DFT results

Calculations on Cr2Ni3Ir3 (space group Fmmm, orthorhombic) with PET-OMat-S (machine-learned potential) (remark: without LO-TO splitting) yield a highest-frequency Γ mode without LO–TO splitting of 260 cm-1.
With SevenNet-l3i5 (machine-learned potential), we obtain for Ta6W (space group C2/m) (remark: without LO-TO splitting) a highest-frequency Γ mode without LO–TO splitting of 157 cm-1.
With PBEsol, we obtain for Ti2MnPt2CuSn2 (space group P-4m2, tetragonal) (remark: without LO-TO splitting) a highest-frequency Γ mode without LO–TO splitting of 271 cm-1.
Calculations on YCoNiAs2 (space group P4/nmm, tetragonal) with MACE-MPA-0 (machine-learned potential) (remark: without LO-TO splitting) yield a highest-frequency Γ mode without LO–TO splitting of 275 cm-1.
With PBEsol, we obtain for TiNb4Mo (space group F-43m, cubic) (remark: without LO-TO splitting) a highest-frequency Γ mode without LO–TO splitting of 363 cm-1.
With PBEsol, we obtain for FeMoSe4 (space group P2/c) (remark: without LO-TO splitting) a highest-frequency Γ mode without LO–TO splitting of 300 cm-1.
With SevenNet-l3i5 (machine-learned potential), we obtain for NbNi3 (space group R-3m) (remark: without LO-TO splitting) a highest-frequency Γ mode without LO–TO splitting of 268 cm-1.
Calculations on Tl2YBiS4 (space group P2/m, monoclinic) with PBEsol (remark: without LO-TO splitting) yield a highest-frequency Γ mode without LO–TO splitting of 264 cm-1.
With HSE06, we obtain for HfSc2Zn3 (space group P4/mmm, tetragonal) (remark: without LO-TO splitting) a highest-frequency Γ mode without LO–TO splitting of 216 cm-1.
Calculations on TiPtRu2 (space group P21/m) with PBEsol (remark: without LO-TO splitting) yield a highest-frequency Γ mode without LO–TO splitting of 249 cm-1.
Calculations on TaRhCu2 (space group Pmmn, orthorhombic) with SevenNet-l3i5 (machine-learned potential) (remark: without LO-TO splitting) yield a highest-frequency Γ mode without LO–TO splitting of 234 cm-1.
Calculations on rutile MnF2 (space group P42/mnm) with SevenNet-0 (machine-learned potential) (remark: without LO-TO splitting) yield a highest-frequency Γ mode without LO–TO splitting of 404 cm-1. Experiment gives it a highest zone-centre phonon of 476 cm⁻¹ (polarized Raman scattering at room temperature).
Calculations on La3TaS7 (space group Cmcm, orthorhombic) with SevenNet-l3i5 (machine-learned potential) (remark: without LO-TO splitting) yield a highest-frequency Γ mode without LO–TO splitting of 441 cm-1.
With PBEsol, we obtain for Ba2CoPO6 (space group Fm-3m, cubic) (remark: without LO-TO splitting) a highest-frequency Γ mode without LO–TO splitting of 654 cm-1.
With MACE-MPA-0 (machine-learned potential), we obtain for TiNb6In (space group Amm2) (remark: without LO-TO splitting) a highest-frequency Γ mode without LO–TO splitting of 230 cm-1.
Calculations on NbNiMo4 (space group Cmmm, orthorhombic) with PBEsol (remark: without LO-TO splitting) yield a highest-frequency Γ mode without LO–TO splitting of 247 cm-1.
Calculations on Ba3Ni2O5 (space group Cmmm, orthorhombic) with PET-OMat-S (machine-learned potential) (remark: without LO-TO splitting) yield a highest-frequency Γ mode without LO–TO splitting of 482 cm-1.
Calculations on TlSiP (space group R3m, rhombohedral) with optB88-vdW (remark: without LO-TO splitting) yield a highest-frequency Γ mode without LO–TO splitting of 437 cm-1.
With PET-MAD-S 1.6 (machine-learned potential), we obtain for Pt2Ge3Se5 (space group R-3m, rhombohedral) (remark: without LO-TO splitting) a highest-frequency Γ mode without LO–TO splitting of 180 cm-1.
Calculations on CsScCuF6 (space group P312, trigonal) with SevenNet-0 (machine-learned potential) (remark: without LO-TO splitting) yield a highest-frequency Γ mode without LO–TO splitting of 453 cm-1.
Calculations on YTaN2O (space group P4mm, tetragonal) with BEEF-vdW (remark: without LO-TO splitting) yield a highest-frequency Γ mode without LO–TO splitting of 703 cm-1.
Calculations on ordered Sn0.0625Ge0.125Si0.8125 (space group P-42m, tetragonal) with MACE-MPA-0 (machine-learned potential) (remark: without LO-TO splitting) yield a highest-frequency Γ mode without LO–TO splitting of 407 cm-1.
Calculations on CuCd2AlTe4 (space group I-42m) with r2SCAN (remark: without LO-TO splitting) yield a highest-frequency Γ mode without LO–TO splitting of 297 cm-1.
Calculations on TaMoO5 (space group Pmma) with PBEsol (remark: without LO-TO splitting) yield a highest-frequency Γ mode without LO–TO splitting of 823 cm-1.